Computed values

PET-OMat-S (machine-learned potential) predicts that tetragonal Mg4Mn4Si3Ge (I4mm) (+0.5% uniaxial strain along [110]) (remark: not the ground state; without LO-TO splitting) has a top optical phonon of 358 cm-1.
PET-MAD-S 1.6 (machine-learned potential) predicts that cubic CdPo (F-43m) (remark: without LO-TO splitting) has a top optical phonon of 124 cm-1.
r²SCAN gives AlB4N5 (Imm2) (at 3 GPa) (remark: without LO-TO splitting) a top optical phonon of 1171 cm-1.
GGA-PBEsol gives Ti4Zn (I4/mmm) (+2.4% biaxial strain in the (100) plane) (remark: without LO-TO splitting) a top optical phonon of 242 cm-1.
r²SCAN gives YNbO4 (F-43m) (remark: without LO-TO splitting) a top optical phonon of 957 cm-1. When YNbO4 (M fergusonite (monoclinic), C2/c) is measured, the highest zone-centre phonon is 832 cm⁻¹ (Raman-active modes only, Raman spectroscopy).
r²SCAN gives rhombohedral Sr6Ca2N4Se (R3m) (+1.6% biaxial strain in the (0001) plane) (remark: without LO-TO splitting) a top optical phonon of 426 cm-1.
rigid-ion Morse (force field) gives orthorhombic BaCaSnO4 (Cmcm) (remark: without LO-TO splitting) a top optical phonon of 867 cm-1.
r²SCAN predicts that chalcopyrite AgGaTe2 (-1.5% uniaxial strain along [110]) (remark: without LO-TO splitting) has a top optical phonon of 202 cm-1.
r²SCAN gives tetragonal BiSO (I4/mmm) (remark: without LO-TO splitting) a top optical phonon of 517 cm-1.
HSE gives NaCaLuH6 (P-6) (at 10 GPa) (remark: without LO-TO splitting) a top optical phonon of 1402 cm-1.
r²SCAN gives L10 FePt (P4/mmm) (+1% uniaxial strain along [100]) (remark: without LO-TO splitting) a top optical phonon of 238 cm-1.
PET-OMAD-S (machine-learned potential) gives tetragonal AgCuIn2Se4 (I-4) (+1.5% shear strain between [001] and [100]) (remark: without LO-TO splitting) a top optical phonon of 205 cm-1.
GGA-PBEsol predicts that tetragonal MoAl2Cu (P4/mmm) (remark: without LO-TO splitting) has a top optical phonon of 306 cm-1.
HSE predicts that hexagonal InVSe2 (P-6m2) (+1.5% shear strain between [0001] and [1-100]) (remark: without LO-TO splitting) has a top optical phonon of 400 cm-1.
WC gives MgZrIrCo (F-43m) (remark: without LO-TO splitting) a top optical phonon of 313 cm-1.
PET-OMat-S (machine-learned potential) gives cubic Nb3Se (Pm-3n) (remark: without LO-TO splitting) a top optical phonon of 273 cm-1.
GGA-PBEsol gives rhombohedral In6NP4As (R3) (+2% biaxial strain in the (0001) plane) (remark: without LO-TO splitting) a top optical phonon of 435 cm-1.
r²SCAN predicts that tetragonal KN3 (-3% uniaxial strain along [100]) (remark: without LO-TO splitting) has a top optical phonon of 2113 cm-1. In experiments on unstrained KN3 (I4/mcm), the highest zone-centre phonon is 2002 cm⁻¹ (infrared).
r²SCAN predicts that hexagonal RbCaAt3 (P63/mmc) (remark: without LO-TO splitting) has a top optical phonon of 226 cm-1.
GGA-PBEsol gives tetragonal Hf3TiRh2 (P4/mmm) (remark: without LO-TO splitting) a top optical phonon of 241 cm-1.
r²SCAN predicts that rhombohedral SrAu4P2 (R-3m) (remark: without LO-TO splitting) has a top optical phonon of 238 cm-1.
GGA-PBEsol gives Ta2WTi (Fm-3m) (on the lattice of Ta2WCu) (remark: without LO-TO splitting) a top optical phonon of 248 cm-1.
GGA-PBEsol predicts that orthorhombic CaZnSi (Imma) (remark: without LO-TO splitting) has a top optical phonon of 271 cm-1.
r²SCAN predicts that monoclinic Zn4Al (C2/m) (remark: without LO-TO splitting) has a top optical phonon of 290 cm-1.